Relaxed structures from a DFT study of Gd on Y's site in Y3Al5O12 (Ia-3d)

They can include metastable forms and reference structures, such as a clean host or a free molecule. Learned potentials proposed many of the starting structures, and made any amorphous part.

A periodic cell (Al20GdO48Y11, charge -1, net moment 1 μB), relaxed in HSE06 with forces of up to 0.11 eV/Å left:
80
Lattice="6.0052 6.0052 -6.0052 6.0052 6.0052 6.0052 6.0052 -6.0052 -6.0052" pbc="T T T"
O 11.582 0.588 -10.249
Al 10.487 -0.002 -9.011
O 13.234 2.433 -8.614
O 9.355 1.212 -8.408
Al 12.005 3.011 -7.505
O 8.402 3.358 -7.225
O 7.803 -0.367 -6.613
O 6.594 -4.23 -6.4
O 11.399 1.8 -6.368
O 12.614 4.215 -6.365
Al 9.014 -1.502 -6.007
Al 12.003 0.003 -6.001
Y 9.007 1.499 -6.009
Al 9.013 4.497 -6.02
Y 15.011 4.501 -6.01
O 6.609 1.783 -5.654
O 10.213 -0.358 -5.391
O 7.784 5.609 -5.442
O 13.807 6.366 -5.405
O 8.419 -2.614 -4.782
O 14.41 2.642 -4.792
O 9.619 3.362 -4.809
Y 6.023 -3.039 -4.502
Al 6 2.988 -4.515
Y 12.011 3.001 -4.508
O 6.38 -0.597 -4.22
O 12.369 0.609 -4.209
O 11.66 5.401 -4.221
O 8.649 1.202 -3.62
O 15.362 4.789 -3.61
O 9.432 7.24 -3.6
O 4.786 2.401 -3.38
O 7.23 3.565 -3.407
O 13.214 8.401 -3.37
Y 4.506 -0.005 -3.009
Al 7.51 -0.003 -3.006
Y 10.507 -0.004 -3.006
Al 3.001 2.997 -2.997
Al 9.014 2.994 -3.012
Gd 7.504 5.998 -2.999
Al 10.528 6.003 -3.007
Y 13.511 6.002 -3.006
O 10.805 2.382 -2.653
O 4.784 -2.406 -2.631
O 13.215 3.603 -2.644
O 8.649 -1.208 -2.394
O 2.632 1.209 -2.409
O 9.436 4.763 -2.415
O 6.378 0.593 -1.795
O 5.573 5.412 -1.766
O 11.66 6.605 -1.793
Y 6.032 3.038 -1.507
Al 12.004 2.998 -1.508
Y 12.01 9.005 -1.506
O 8.421 2.605 -1.232
O 3.591 3.368 -1.214
O 9.619 8.643 -1.204
O 4.22 -0.371 -0.602
O 10.215 0.352 -0.62
O 7.782 6.4 -0.568
O 11.42 4.209 -0.374
Al 6.007 0.007 -0.007
Y 2.981 1.499 0.031
Al 9.014 1.494 -0.006
Y 8.983 4.502 -0.043
Al 12.012 5.992 -0.003
Al 9.013 7.509 0.008
O 5.414 1.79 0.365
O 6.592 4.227 0.392
O 11.399 10.206 0.356
O 10.227 6.374 0.595
O 9.594 2.63 1.207
Al 5.997 3.001 1.501
O 8.635 4.79 2.402
O 4.798 3.616 2.645
Al 3.007 3.005 3.005
Al 9.005 3.003 2.99
Al 7.505 6.003 3
O 6.364 5.392 4.204
Al 5.999 5.997 5.996

A periodic cell (Al20GdO48Y11, charge +1, net moment 1 μB), relaxed in HSE06:
80
Lattice="6.0052 6.0052 -6.0052 6.0052 6.0052 6.0052 6.0052 -6.0052 -6.0052" pbc="T T T"
O 11.63 0.589 -10.2
Al 10.439 -0.001 -9.063
O 13.232 2.414 -8.666
O 9.354 1.21 -8.417
Al 12.014 2.994 -7.516
O 8.403 3.365 -7.218
O 7.802 -0.352 -6.603
O 6.611 -4.221 -6.357
O 11.425 1.759 -6.391
O 12.614 4.201 -6.375
Al 9.015 -1.444 -5.965
Y 9 1.513 -6.005
Al 9.02 4.497 -6.015
Y 14.998 4.497 -6.035
Al 12.011 5.985 -6.003
O 6.606 1.792 -5.64
O 7.814 5.648 -5.415
O 13.792 6.375 -5.414
O 10.226 -0.337 -5.345
O 8.434 -2.653 -4.839
O 14.403 2.615 -4.816
O 9.624 3.367 -4.8
Y 5.996 -2.993 -4.509
Al 6.009 3.007 -4.508
Y 12.019 2.996 -4.507
O 6.372 -0.609 -4.222
O 12.397 0.612 -4.192
O 11.651 5.387 -4.216
O 15.346 4.787 -3.67
O 8.642 1.219 -3.603
O 9.39 7.206 -3.622
O 4.805 2.401 -3.362
O 7.228 3.608 -3.367
O 13.218 8.409 -3.378
Y 4.512 -0.008 -3.012
Al 7.515 -0.006 -3.017
Y 10.517 0.013 -2.98
Al 9.033 2.998 -3.009
Gd 7.527 6.01 -3.011
Al 10.524 5.992 -3.002
Y 13.498 6.013 -3.009
O 4.792 -2.406 -2.639
O 10.815 2.393 -2.64
O 13.251 3.593 -2.627
O 8.651 -1.214 -2.418
O 2.665 1.255 -2.362
O 9.403 4.776 -2.389
O 6.381 0.587 -1.795
O 11.651 6.609 -1.796
O 5.449 5.285 -1.747
Y 6.104 2.896 -1.504
Al 12.023 2.997 -1.499
Y 12.013 9.007 -1.507
O 3.716 3.539 -1.264
O 8.42 2.627 -1.214
O 9.6 8.627 -1.228
O 4.22 -0.37 -0.612
O 10.22 0.358 -0.598
O 7.755 6.341 -0.623
O 11.417 4.213 -0.369
Y 3.003 1.473 0.007
Al 9.014 1.494 0.008
Y 9.019 4.494 0.007
Al 12.009 6.009 -0.006
Al 8.991 7.488 -0.027
Al 6 5.995 0.081
O 5.383 1.781 0.356
O 6.603 4.2 0.35
O 11.414 10.221 0.361
O 10.206 6.364 0.587
O 9.614 2.64 1.212
Al 5.994 2.997 1.496
O 8.648 4.813 2.412
O 4.793 3.605 2.636
Al 9.016 9.014 2.929
Al 3.017 3.008 2.994
Al 9 3.008 3.002
Al 7.525 6.027 3.032
O 6.382 5.41 4.223
Al 6.002 5.998 5.998

A periodic cell (Al20GdO48Y11, charge +2), relaxed in DD-RSH-CAM:
80
Lattice="6.0052 6.0052 -6.0052 6.0052 6.0052 6.0052 6.0052 -6.0052 -6.0052" pbc="T T T"
O 11.634 0.565 -10.242
Al 9.026 -2.971 -9.015
Al 10.503 -0.028 -9.014
O 13.215 2.463 -8.645
O 9.385 1.201 -8.432
Al 11.989 3.01 -7.501
O 8.463 3.327 -7.195
O 7.801 -0.352 -6.597
O 11.453 1.757 -6.394
O 12.562 4.212 -6.359
O 6.663 -4.297 -6.313
Y 14.938 4.513 -6.062
Al 9.001 -1.482 -5.993
Y 9.021 1.461 -6.026
Al 9.137 4.344 -5.96
Al 11.993 6 -5.976
O 6.552 1.816 -5.684
O 10.217 -0.362 -5.39
O 13.763 6.394 -5.439
O 7.722 4.995 -4.993
O 8.413 -2.623 -4.799
O 14.463 2.651 -4.798
O 9.763 3.253 -4.764
Al 5.876 3.051 -4.666
Y 6.001 -2.979 -4.497
Y 12.087 2.948 -4.497
O 6.375 -0.565 -4.215
O 12.385 0.58 -4.19
O 11.662 5.411 -4.218
O 7.289 4.022 -4.018
O 9.387 7.226 -3.66
O 8.617 1.279 -3.551
O 15.362 4.793 -3.599
O 13.218 8.419 -3.357
O 4.907 2.51 -3.349
Al 9.013 -2.965 -3.021
Y 4.505 -0.022 -3.029
Al 7.487 0.035 -2.99
Y 10.509 -0.009 -3.015
Al 9.236 2.972 -2.972
Al 10.517 6.001 -3.033
Y 13.512 6.005 -3.005
Al 15.014 8.998 -3.006
Gd 7.506 6.166 -2.844
O 4.79 -2.399 -2.644
O 10.891 2.36 -2.581
O 13.261 3.571 -2.617
O 8.634 -1.184 -2.425
O 2.692 1.234 -2.424
O 9.385 4.774 -2.441
O 6.317 0.581 -1.771
O 5.627 5.351 -1.784
O 11.634 6.584 -1.804
Al 12.094 2.968 -1.46
Y 11.998 8.988 -1.543
Y 5.962 2.984 -1.424
O 8.353 2.699 -1.296
O 3.613 3.373 -1.185
O 9.566 8.621 -1.249
O 10.129 0.424 -0.646
O 4.102 -0.344 -0.495
O 7.803 6.371 -0.542
O 11.458 4.181 -0.355
Al 11.784 0.032 -0.034
Al 8.926 1.545 -0.037
Y 3.046 1.582 -0.021
Y 9.014 4.516 0.021
Al 6 5.99 0.035
Al 12.011 6.005 -0.012
Al 9.03 7.514 0.005
O 11.255 10.251 0.247
O 5.396 1.82 0.368
O 6.602 4.211 0.377
O 10.224 6.367 0.602
O 9.561 2.651 1.175
Al 6.012 3.017 1.518
O 8.64 4.795 2.436
O 4.797 3.62 2.639
Al 7.526 6.021 3.034
O 6.397 5.458 4.278

A periodic cell (Al20GdO48Y11), relaxed in DD-RSH-CAM:
80
Lattice="6.0052 6.0052 -6.0052 6.0052 6.0052 6.0052 6.0052 -6.0052 -6.0052" pbc="T T T"
O 11.615 0.596 -10.235
Al 10.497 0 -9.011
O 13.223 2.431 -8.651
O 9.365 1.21 -8.42
Al 12.011 3.007 -7.509
O 8.42 3.364 -7.217
O 7.803 -0.365 -6.597
O 6.594 -4.21 -6.369
O 11.425 1.793 -6.374
O 12.602 4.212 -6.37
Al 9.011 -1.502 -6.008
Al 6.011 -0.001 -6.008
Al 12.005 -0.003 -6.001
Y 9.009 1.499 -6.006
Al 9.011 4.504 -6.013
Y 15.012 4.505 -6.009
O 6.597 1.793 -5.647
O 10.215 -0.363 -5.411
O 7.798 5.645 -5.438
O 13.808 6.368 -5.42
O 8.423 -2.642 -4.801
O 14.425 2.64 -4.799
O 9.596 3.367 -4.8
Y 6.002 -2.997 -4.506
Al 6.005 2.997 -4.507
Y 12.012 3 -4.508
O 6.37 -0.588 -4.214
O 12.373 0.588 -4.213
O 11.657 5.415 -4.216
O 8.648 1.207 -3.595
O 15.371 4.793 -3.595
O 9.407 7.228 -3.602
O 4.795 2.413 -3.368
O 7.217 3.573 -3.365
O 13.218 8.419 -3.369
Y 4.506 -0.002 -3.006
Al 7.509 -0.001 -3.005
Y 10.509 0 -3.007
Al 9.016 2.994 -3.003
Gd 7.508 6.005 -3.005
Al 10.524 6.004 -3.006
Y 13.515 6.005 -3.006
O 4.794 -2.415 -2.642
O 10.807 2.405 -2.645
O 13.218 3.59 -2.643
O 8.649 -1.208 -2.416
O 2.641 1.208 -2.419
O 9.407 4.78 -2.409
O 6.37 0.587 -1.797
O 5.609 5.408 -1.782
O 11.657 6.593 -1.795
Y 6.002 2.996 -1.501
Al 12.01 3.001 -1.505
Y 12.013 9.008 -1.506
O 8.423 2.641 -1.21
O 3.59 3.362 -1.212
O 9.597 8.642 -1.211
O 4.216 -0.363 -0.592
O 10.215 0.361 -0.6
O 7.799 6.363 -0.574
O 11.426 4.21 -0.363
Al 6.01 0 -0.003
Al 12.005 0.002 -0.011
Y 3.009 1.503 -0.008
Al 9.011 1.501 -0.003
Y 9.013 4.501 0.004
Al 9.011 7.506 0.002
O 5.421 1.793 0.357
O 6.594 4.208 0.359
O 11.425 10.215 0.361
O 10.221 6.367 0.586
O 9.595 2.642 1.206
Al 6.005 3.002 1.499
O 8.646 4.795 2.413
O 4.801 3.6 2.639
Al 3.01 3.01 2.996
Al 9.006 3.002 3
Al 7.507 6.004 2.999
Al 9.006 9.007 2.999
O 6.367 5.416 4.207

A periodic cell (Al20GdO48Y11, charge -1, net moment 1 μB), relaxed in DD-RSH-CAM:
80
Lattice="6.0052 6.0052 -6.0052 6.0052 6.0052 6.0052 6.0052 -6.0052 -6.0052" pbc="T T T"
O 11.607 0.586 -10.232
Al 10.483 0.012 -9.014
O 13.22 2.448 -8.639
O 9.349 1.222 -8.432
Al 12.006 3.008 -7.506
O 8.415 3.357 -7.217
O 7.805 -0.363 -6.602
O 6.593 -4.22 -6.376
O 11.401 1.802 -6.368
O 12.602 4.207 -6.365
Al 9.006 -1.502 -6.005
Al 11.994 0.007 -5.991
Y 9.006 1.497 -6.009
Al 9.011 4.498 -6.017
Y 15.013 4.504 -6.008
Al 6.011 5.998 -6.004
O 6.585 1.778 -5.665
O 7.798 5.631 -5.457
O 10.205 -0.362 -5.393
O 13.815 6.362 -5.42
O 8.419 -2.639 -4.793
O 14.433 2.654 -4.787
O 9.616 3.36 -4.811
Y 5.993 -3.017 -4.507
Al 5.999 2.978 -4.522
Y 12.012 3.001 -4.508
O 6.372 -0.586 -4.221
O 12.365 0.606 -4.201
O 11.668 5.424 -4.231
O 8.651 1.193 -3.616
O 15.364 4.798 -3.593
O 9.41 7.223 -3.596
O 4.798 2.42 -3.371
O 7.244 3.539 -3.436
O 13.207 8.417 -3.365
Y 4.504 0.007 -3.018
Al 7.51 -0.006 -3.009
Y 10.506 -0.005 -3.004
Al 3.01 3.005 -2.991
Al 9.023 2.982 -3.017
Al 10.533 6.005 -3.021
Y 13.512 6.005 -3.008
Al 9.001 9.001 -3.001
Gd 7.506 5.932 -2.935
O 4.791 -2.418 -2.641
O 10.813 2.384 -2.648
O 13.213 3.592 -2.648
O 8.649 -1.209 -2.41
O 2.636 1.212 -2.423
O 9.468 4.752 -2.433
O 6.374 0.56 -1.801
O 5.543 5.43 -1.756
O 11.658 6.589 -1.802
Al 12.011 2.996 -1.508
Y 6.081 3.079 -1.505
Y 12.009 9.004 -1.507
O 8.442 2.575 -1.241
O 3.563 3.365 -1.207
O 9.598 8.644 -1.203
O 4.216 -0.366 -0.591
O 10.226 0.347 -0.593
O 7.767 6.432 -0.543
O 11.449 4.202 -0.369
Y 8.932 4.502 -0.083
Al 6.013 0.011 -0.017
Y 3.014 1.5 0.01
Al 9.023 1.488 -0.001
Al 12.002 5.987 -0.009
Al 9.013 7.516 0.018
O 5.432 1.797 0.357
O 6.571 4.236 0.422
O 11.419 10.205 0.356
O 10.215 6.366 0.577
O 9.579 2.639 1.199
Al 5.989 2.997 1.508
O 8.638 4.797 2.435
O 4.786 3.589 2.65
Al 8.999 3.013 2.985
Al 7.503 6.006 3.002
O 6.362 5.407 4.204

A periodic cell (Al20GdO48Y11, charge +1, net moment 1 μB), relaxed in DD-RSH-CAM with forces of up to 0.20 eV/Å left:
80
Lattice="6.0052 6.0052 -6.0052 6.0052 6.0052 6.0052 6.0052 -6.0052 -6.0052" pbc="T T T"
O 11.642 0.584 -10.2
Al 10.4 0.047 -9.136
O 13.232 2.421 -8.658
O 9.338 1.219 -8.44
Al 12.017 2.995 -7.512
O 8.422 3.366 -7.218
O 7.809 -0.358 -6.592
O 6.592 -4.217 -6.358
O 11.447 1.771 -6.372
O 12.605 4.202 -6.373
Al 9.02 -1.489 -6.004
Y 8.997 1.511 -5.999
Al 9.021 4.505 -6.017
Y 14.998 4.489 -6.026
Al 12.015 5.984 -6
O 6.598 1.794 -5.638
O 10.238 -0.351 -5.425
O 7.814 5.652 -5.432
O 13.802 6.365 -5.422
O 8.437 -2.644 -4.813
O 14.419 2.62 -4.8
O 9.598 3.372 -4.796
Y 6.017 -2.978 -4.511
Al 6.009 3.008 -4.503
Y 12.016 3.011 -4.499
O 6.37 -0.594 -4.219
O 12.388 0.595 -4.168
O 11.66 5.394 -4.212
O 8.647 1.212 -3.596
O 15.343 4.788 -3.637
O 9.413 7.211 -3.609
O 4.806 2.405 -3.362
O 13.211 8.434 -3.376
O 7.212 3.604 -3.347
Gd 7.577 6.031 -3.051
Y 4.508 -0.015 -3.015
Al 7.513 -0.005 -3.017
Y 10.51 0.012 -2.966
Al 9.025 2.996 -3.005
Al 10.542 5.996 -3.002
Y 13.491 6 -2.997
O 4.799 -2.424 -2.644
O 10.807 2.403 -2.638
O 13.231 3.581 -2.633
O 8.651 -1.205 -2.421
O 2.658 1.215 -2.394
O 9.417 4.781 -2.406
O 6.378 0.578 -1.798
O 5.452 5.376 -1.781
O 11.659 6.598 -1.792
Y 6.068 2.868 -1.503
Al 12.015 2.995 -1.498
Y 12.013 9.008 -1.501
O 8.426 2.625 -1.213
O 3.649 3.417 -1.23
O 9.584 8.628 -1.222
O 4.228 -0.369 -0.598
O 10.22 0.352 -0.581
O 7.757 6.345 -0.603
O 11.43 4.214 -0.367
Y 3.02 1.501 -0.03
Al 9.011 1.491 0
Y 9.02 4.49 -0.006
Al 12.011 6.008 -0.003
Al 8.992 7.494 -0.012
Al 6.031 6.031 0.132
O 6.564 4.214 0.329
O 5.421 1.776 0.367
O 11.431 10.222 0.366
O 10.202 6.357 0.571
O 9.601 2.636 1.203
Al 5.994 3.009 1.495
O 8.646 4.8 2.411
O 4.795 3.604 2.638
Al 3.018 3.019 2.993
Al 8.997 3.011 2.995
Al 7.523 6.004 3.035
Al 9.016 9.002 2.986
O 6.374 5.413 4.222
Al 6.012 5.998 5.988

A periodic cell (Al20GdO48Y11, charge +1, net moment 1 μB), relaxed in DD-RSH-CAM:
80
Lattice="6.0052 6.0052 -6.0052 6.0052 6.0052 6.0052 6.0052 -6.0052 -6.0052" pbc="T T T"
O 11.605 0.607 -10.214
Al 10.478 -0.002 -8.998
Al 9.004 2.998 -8.987
O 13.203 2.428 -8.656
O 9.358 1.209 -8.399
Al 11.997 3.014 -7.506
O 8.415 3.369 -7.206
O 7.788 -0.37 -6.584
O 6.574 -4.196 -6.364
O 11.419 1.795 -6.371
O 12.597 4.214 -6.368
Al 9.003 -1.504 -5.998
Al 11.993 0.005 -6
Y 9.002 1.496 -6.016
Al 9.001 4.508 -5.998
Y 15.008 4.505 -6.005
O 6.598 1.799 -5.623
O 10.212 -0.364 -5.407
O 7.785 5.655 -5.424
O 13.812 6.377 -5.431
O 8.422 -2.65 -4.79
O 14.421 2.637 -4.796
O 9.57 3.366 -4.775
Y 5.988 -2.972 -4.512
Al 6.019 3.015 -4.491
Y 12.021 2.998 -4.511
O 6.351 -0.61 -4.216
O 12.373 0.594 -4.214
O 11.68 5.44 -4.221
O 8.632 1.168 -3.598
O 15.363 4.795 -3.595
O 9.371 7.195 -3.583
O 4.81 2.431 -3.353
O 13.22 8.426 -3.361
O 7.257 3.604 -3.341
Al 9 -2.986 -2.993
Y 4.502 0.011 -2.988
Al 7.491 -0.031 -3.002
Y 10.51 -0.037 -3.015
Al 8.984 2.871 -3.028
Al 15.01 3.006 -3.004
Y 13.536 6 -2.998
Gd 7.431 6.055 -3.033
Al 10.616 6.133 -3.049
O 4.783 -2.406 -2.638
O 10.78 2.426 -2.65
O 13.209 3.589 -2.642
O 8.639 -1.22 -2.411
O 2.641 1.215 -2.409
O 9.56 4.781 -2.375
O 6.369 0.592 -1.798
O 5.601 5.408 -1.781
O 11.679 6.641 -1.786
Y 5.992 3.008 -1.485
Al 11.996 3.007 -1.509
Y 12.027 9.026 -1.486
O 8.445 2.673 -1.211
O 3.585 3.37 -1.21
O 9.588 8.641 -1.213
O 4.208 -0.359 -0.578
O 10.216 0.364 -0.603
O 7.801 6.351 -0.606
O 11.363 4.234 -0.409
Al 6.017 0.006 -0.01
Al 11.994 0.009 -0.017
Y 2.991 1.508 -0.027
Al 9.017 1.508 -0.007
Al 12.001 6.02 0.007
Al 9.003 7.506 -0.004
Y 8.95 4.507 0.134
O 5.412 1.798 0.369
O 6.59 4.218 0.377
O 11.432 10.229 0.378
O 10.205 6.368 0.601
O 9.592 2.633 1.227
Al 6.003 3.004 1.511
O 8.636 4.802 2.423
O 4.792 3.584 2.65
Al 7.501 6.02 3.009
O 6.364 5.421 4.208
